First-principles data

At the PET-OMAD-S (machine-learned potential) level, Zn₄SSe₂Te (space group I-42m) (remark: without LO-TO splitting) shows a top optical phonon of 295 cm-1. At the HISS level, NiAgIn₄ (space group P4/mmm) (at a pressure of 1.5 GPa) shows a lowest optical phonon at the zone centre (negative if imaginary) of 76.36 cm⁻¹. At the LDA level, Hf₂ZrMoN₄ (space group Pmmm) (remark: doubtful: it includes the strain energy of another functional's geometry) shows an energy of formation of -1.8 eV/atom. At the r²SCAN level, HfPb2GeO8 (space group Pmmm) (on the lattice of HfSn2GeO8) shows a computed band gap of 1.2 eV. According to r²SCAN, KYIn₂Br₆ (space group R3) has a volume of 38 Å³/atom. At the r2SCAN+rVV10 level, Lu2BrClI4 (space group Pm) (remark: doubtful: it includes the strain energy of another functional's geometry) shows an energy of mixing from LuBrI2 and LuClI2 in the P21/m structure of 3.668 meV/atom. At the PBEsol level, ordered In₂S₀.₅Se₂.₅ (space group C2/m) shows a lowest optical phonon at the zone centre (negative if imaginary) of -57.10 cm⁻¹. According to PBEsol, LiScAlBiO₆ (space group R3) (-3% [1-100] uniaxial strain) has a volume of 11 Å³/atom. At the HSE06 level, YScAl₂N₄ (space group R3m) (-0.8% biaxial strain parallel to (10-10)) shows a computed band gap of 1.3 eV. At the HSE06 level, CuNbO₃ (space group C2/m) (+2% biaxial strain parallel to (001), zero out-of-plane strain) shows a computed band gap of 2.3 eV. When unstrained CuNbO3 (C2/m) is measured, the band gap is 2.0 eV. According to HSEsol, NiAu₂ (space group I4/mmm) has a volume of 15 Å³/atom. According to r²SCAN, SrPb₂Bi (space group P4/mmm) (+0.8% biaxial strain parallel to (110)) has a mean Fermi velocity of 6.395 10⁵ m/s, an energy relative to the unstrained cell of 0.962 meV/atom and a mean in-plane stress, positive in tension of 0.603 GPa.